Simulation summary

HSE06 predicts that CdSb$_{2}$O$_{5}$ in Pbca has a theoretical minimum vertical gap between the valence and conduction bands of 2.32 eV.
HSE06 gives NbAgF$_{6}$ in P4$_{2}$/mcm a theoretical minimum vertical gap between the valence and conduction bands of 4.56 eV.
HSE06 predicts that TaGa$_{3}$Pb$_{3}$Si$_{2}$O$_{14}$ in P321 has a theoretical minimum vertical gap between the valence and conduction bands of 4.59 eV.
HSE06 predicts that Ca$_{3}$C$_{3}$Cl$_{2}$ in Cmcm has a theoretical minimum vertical gap between the valence and conduction bands of 2.08 eV.
r2SCAN+D4 predicts that BiLiGe$_{3}$Te$_{5}$ in R3m has a theoretical minimum vertical gap between the valence and conduction bands of 1.10 eV.
r2SCAN+U gives V$_{3}$HfO$_{9}$ in Ama2 a theoretical minimum vertical gap between the valence and conduction bands of 1.06 eV.
HSE06 predicts that AgMnAs2O7 in C2 has a theoretical minimum vertical gap between the valence and conduction bands of 2.24 eV, a mass density of 5.09 g/cm³ and a ΔE vs. competing phases of 28 meV per atom.
HSE06 gives SrCaP2 in P-62m a theoretical minimum vertical gap between the valence and conduction bands of 1.83 eV.
HSE06 predicts that BaOCNI in Pnma has a theoretical minimum vertical gap between the valence and conduction bands of 5.66 eV.
HSE06 predicts that SnZnF$_{6}$ in R-3 has a theoretical minimum vertical gap between the valence and conduction bands of 6.36 eV.
In the lab, PbAg2GeS4 (Ama2) shows a band gap of 1.68 eV (orthorhombic). HSE06 gives PbAg$_{2}$GeS$_{4}$ in Ama2 a theoretical minimum vertical gap between the valence and conduction bands of 2.34 eV and a theoretical E$_{g}$^SOC of 1.85 eV.
Measurements on SrLi2SiS4 (I-42m) find a band gap of 3.94 eV (powder, 295 K, diffuse reflectance). r²SCAN gives SrLi$_{2}$SiS$_{4}$ in I-42m a theoretical minimum vertical gap between the valence and conduction bands of 3.19 eV.
r2SCAN+U+rVV10 gives MgCo4(TeO3)4Br2 in C2/c a theoretical minimum vertical gap between the valence and conduction bands of 3.09 eV.
HSE06 gives MgK$_{6}$Te$_{4}$ in P6$_{3}$mc a theoretical minimum vertical gap between the valence and conduction bands of 2.73 eV.
When ZnAg2GeS4 (tetragonal, I-42m) is measured, the band gap is 2.5 eV. HSE06 predicts that kesterite ZnAg$_{2}$GeS$_{4}$ in I-4 has a theoretical minimum vertical gap between the valence and conduction bands of 2.16 eV.
HSE06 gives LiRbCl$_{2}$ in Cmcm a theoretical minimum vertical gap between the valence and conduction bands of 6.55 eV and a theoretical E$_{g}$^SOC of 6.53 eV.